First-principles data

Within r2SCAN, Al4ZnIr5 (P4/mmm, tetragonal) is found to have a ρ(300 K) of 2.6 μΩ cm. In5Sr (F-43m, cubic) was studied in PBEsol, where its directionally averaged bare plasma frequency equals 6.242 eV and its bulk resistivity × MFP, directional mean equals 10.77 10⁻¹⁶ Ω m². Within SevenNet-0 (machine-learned potential), MgCd2Ir2Ag (I4mm) (remark: doubtful: it relaxed to a cell whose proportions differ from the given one's by over 8%) is found to have a formation energy from the elements of 0.00 eV/atom. YFI2 (P6_3/mmc, hexagonal) (+3% biaxial strain in the (11-20) plane) was studied in r²SCAN+D3(BJ), where its volume per atom equals 29.5 Å³/atom. Experiment gives CdS (P63mc) a formation enthalpy of -144 kJ/mol (298 K). Within r²SCAN+SOC, cadmium monosulfide (R3m, rhombohedral) (remark: doubtful: it includes the strain energy of another functional's geometry) is found to have a formation energy from the elements of -0.83 eV/atom. Within LDA, Ti5Rh4Ag (P4/mmm, tetragonal) is found to have a volume per atom of 14.6 Å³/atom. Within HSE06, Sn4S5 (I4/m, tetragonal) (+1.2% biaxial strain in the (110) plane) is found to have a N(E) within ~0.2 eV of E_F of 0.357 states/eV per atom, a total energy per atom referenced to zero strain of 1.731 meV atom⁻¹ and an average in-plane stress (tensile positive) of 0.961 GPa. Within HSE06, Zn5Se2Te3 (R3m) is found to have a computed E_g^dir of 1.547 eV. Within r2SCAN, VCu2LiS3Se (Cm, monoclinic) is found to have a maximum phonon frequency at Γ (simulation cell) of 473.5 1/cm and a ΔE_mix vs. R3m Cu3VS3Se and R3m Li3VS3Se of -4.345 meV atom⁻¹. Within rev-vdW-DF2, Al5IrRh4 (P4/mmm, tetragonal) is found to have a N(E) within ~0.2 eV of E_F of 0.246 states/eV per atom. Within r²SCAN+rVV10, Co8Pd (I4/mmm, tetragonal) (+3% biaxial strain in the (001) plane) is found to have a magnetic moment of 1.71 μB/atom. Within SevenNet-l3i5 (machine-learned potential), Al2Y6C (Fm-3m, cubic) (remark: without LO-TO splitting) is found to have a highest Γ-point phonon frequency of 399 1/cm. Within r²SCANh, Mg2AgAlTe4 (I-42m) is found to have a computed E_g of 2.80 eV. Within PET-OMat-S (machine-learned potential), SnV2 (I4/mmm, tetragonal) (-1% biaxial strain in the (100) plane) is found to have a volume per atom of 15.8 Å³/atom. Experimentally, BaZn2As2 (Pnma) has a volume of 23.19 Å³/atom (diffraction). BaZn2As2 (P4/mmm) was studied in HSE06, where its volume per atom equals 22.6 Å³/atom. Within r2SCAN, Al3GaN3As (Cm, monoclinic) (remark: without LO-TO splitting) is found to have a highest Γ-point phonon frequency of 650 1/cm. calcium metavanadate (C2/m, monoclinic) (-4.5% biaxial strain in the (001) plane) was studied in PBEsol (remark: doubtful: two programs disagree under PBEsol), where its volume per atom equals 14.1 Å³/atom. Within PET-OMat-S (machine-learned potential), NiCrBaAs2 (I-4m2, tetragonal) is found to have a volume per atom of 21.0 Å³/atom. Mg3S2Se (R3m, rhombohedral) was studied in SevenNet-0 (machine-learned potential), where its formation energy from the elements equals -1.35 eV/atom. Within PBEsol, Sc2MnS2Se2 (P1, triclinic) (remark: without LO-TO splitting) is found to have a highest Γ-point phonon frequency of 343 1/cm. When Fe (γ (fcc)) is measured, the ordered moment is 0.7 μB (for Fe, precipitates in fcc copper, 1.5-4.6 K, neutron diffraction). A15 elemental iron was studied in HSE06, where its N(E) within ~0.4 eV of E_F equals 0.429 states/eV per atom, its spin polarization near E_F equals -47.99 % and its highest spin magnetic moment among all atomic sites equals 3.164 μB. Sr4Ba3O7 (Immm, orthorhombic) (-1.2% uniaxial strain along [001]) was studied in SevenNet-0 (machine-learned potential), where its volume per atom equals 19.5 Å³/atom. Pb2ZnCdAs4 (I-4, tetragonal) was studied in AM05 (remark: doubtful: it includes the strain energy of another functional's geometry), where its formation energy from the elements equals 0.03 eV/atom. Al2NiIr2FeTi2 (P-4m2, tetragonal) was studied in r2SCAN, where its lowest zone-center optical phonon frequency (negative if imaginary) equals 122.7 1/cm.